First-principles data

formula  symmetry  system  method  remark  result  observed
Cd2ZnSe3  P3m1  (11-20) slab, 8.4 Å thin film  DFT-r2SCAN  -  surface formation energy 0.33 J/m^2  -
HgZnSe2  Cm  (010) surface, 10.3 Å film  DFT-HSE06  -  calculated smallest direct gap 1.701 eV  -
LaY5SbAs5  P1  -  PET-OMAD-S (machine-learned potential)  -  Voigt–Reuss–Hill shear modulus 38.03 GPa; E_Hill 97.18 GPa; Γ-point frequency of the computational cell's topmost phonon branch 192.8 cm⁻¹; mixing enthalpy with respect to C2/m LaY5Sb6 and C2/m LaY5As6 12.51 meV/atom; Hill-averaged Poisson ratio 0.278; longitudinal sound velocity v_l (polycrystalline) 4.583 km s⁻¹  -
MgScPt4Si2  Amm2  Va_Pt^{0} center (site 2 of 2), periodic cell with 24 atoms  DFT-PBEsol  -  density of states N(E) averaged over approximately E_F ± 0.4 eV 0.353 states/eV per atom  -
MgSc3Au2  P4/mmm  neutral Au-on-Sc antisite (14-fold site), 54-atom cell, from the pure elements  DFT-PBEsol  -  formation energy E_f 0.16 eV  -
La3NTeSe  P2_1/m  (110) slab, 7.6 Å thin film  DFT (LDA)  -  density of states N(E) averaged over approximately E_F ± 0.2 eV 0.505 states/eV per atom  -
chalcopyrite ZnSiAs2  I-42d  Ge substituting for Zn, 1 in 10  DFT-PBEsol  -  calculated widest band gap in the vicinity of the Fermi level 0.573 eV; calculated energy separation between the highest filled and lowest empty states 0.035 eV  undoped ZnSiAs2 (chalcopyrite, I-42d): band gap 1.7 eV (298 K)
Hg2Be3Se3Te2  Cm  -  rSCAN  -  atomic volume 23.7 Å^3/atom  -
CeNiAs  P-6m2  Sb substituting for As, 1 in 8  DFT-r2SCAN  doubtful: it includes the strain energy of another functional's geometry  energy of substitution 0.80 eV  -
TiTaV2O6  R3  neutral Ti-on-V antisite (site 2 of 2), 40-atom cell  DFT-HSE06  doubtful  total magnetization of the cell 15 Bohr magnetons; maximum site-projected spin moment 2.529 Bohr magnetons  -
strontium orthostannate  P4_2/ncm  Pt_Sn center, 1 of 4 replaced  r²SCAN0  -  calculated widest band gap in the vicinity of the Fermi level 3.938 eV; calculated energy separation between the highest filled and lowest empty states 3.938 eV  undoped Sr2SnO4 (Cmce): optical gap 4.6 eV (roughly, at an unstated temperature, by optical absorption)
Co2Zn2Ga  P4/mbm  (100) slab, 8.8 Å thin film  HISS  -  total magnetic moment per atom 0.54 μ_B/atom  -
kesterite-type copper zinc germanium sulfide  -  -  LC-ωPBE  -  calculated widest band gap in the vicinity of the Fermi level 7.209 eV; calculated energy separation between the highest filled and lowest empty states 7.209 eV  band gap 2.25 eV (single crystal, spectroscopic ellipsometry at room temperature)
Sc2TiO5  Cmcm  (010) slab, 10.2 Å thin film  HSE12s  -  calculated bandgap 5.28 eV  -
SrNiO3  Pm-3m  Zn substituting for Ni, 1 in 8  DFT-PBEsol  doubtful  density of states N(E) averaged over approximately E_F ± 0.4 eV 1.024 states/eV per atom; electron spin polarization in an energy window around E_F -38.24 %; total magnetization of the cell 6.743 Bohr magnetons; maximum site-projected spin moment 0.358 Bohr magnetons  -
Ti4CrAlC2  P-6m2  -  DFT-HSE06  -  density of states N(E) averaged over approximately E_F ± 0.4 eV 0.369 states/eV per atom; electron spin polarization in an energy window around E_F 28.87 %; maximum site-projected spin moment 4.284 Bohr magnetons  -
Sc4AlN3  P63/mmc  Si substituting for Al, 25% Si  SOGGA  -  density of states N(E) averaged over approximately E_F ± 0.4 eV 0.251 states/eV per atom  -
RbAlS2  C2/c  -  TASK  -  harmonic mean of the directional hole effective masses 1.966 m₀; median energy of optical excitations 9.403 eV  -
Ta2VCr  P4/mmm  -  DFT-HSE06  -  atomic volume 15.1 Å^3/atom  -
Nb2RuAl3  P6_3/mmc  -  PET-MAD-S 1.6 (machine-learned potential)  -  bulk modulus 172 GPa  -
scandium(III) selenide  R-3m  -  DFT (LDA)  doubtful: it includes the strain energy of another functional's geometry  formation energy -1.67 eV atom⁻¹  -
Au3InSb2  I4/mmm  (110) slab, 11.2 Å thin film  DFT-PBEsol  -  calculated bandgap 0.00 eV  -
Ti5In  P-62m  Va_In^{0} center, periodic cell with 36 atoms  DFT (LDA)  -  density of states N(E) averaged over approximately E_F ± 0.4 eV 1.347 states/eV per atom  -
NbRu3  P6_3/mmc  -  rev-vdW-DF2  doubtful: it includes the strain energy of another functional's geometry  formation energy -0.12 eV atom⁻¹  -
LaAgO  P4/nmm  (100) slab, 8.0 Å thin film  DFT-HSE06  -  calculated bandgap 0.15 eV  -
YScPd4Sn2  R-3m  (11-20) surface, 9.3 Å film  DFT-PBEsol  -  surface formation energy 1.23 J/m^2  -
MgHfZr6  P4/mmm  -  N12  -  density of states N(E) averaged over approximately E_F ± 0.4 eV 1.241 states/eV per atom  -
SrH4N2  I4_1/amd  (110) slab, 5.8 Å thin film  DFT-r2SCAN  -  ionization potential (IP) 4.31 eV  -
TiTaAl  P63/mmc  (10-10) surface, 3.9 Å film  DFT (LDA)  -  work function φ 3.67 eV  -
Y2CoIn  Cmcm  -  DFT-r2SCAN  -  atomic volume 23.8 Å^3/atom  -
RuPd7Pt  Imm2  -  DFT-r2SCAN  doubtful: the cells may be in different spin or electronic states, so their differences needn't come from the stated change  mean nearest-neighbor separation 2.739 Å; lattice parameter a 3.924 Å; b-axis lattice constant 8.304 Å; cell parameter along the c axis 8.311 Å; average distance between Pt and its 12 nearest neighbours 2.777 Å; average distance between Pd and its 12 nearest neighbours 2.773 Å  -
PtTeSe4  P-1  -  HSE06+D3(BJ)  doubtful: it includes the strain energy of another functional's geometry  formation energy -0.07 eV atom⁻¹  -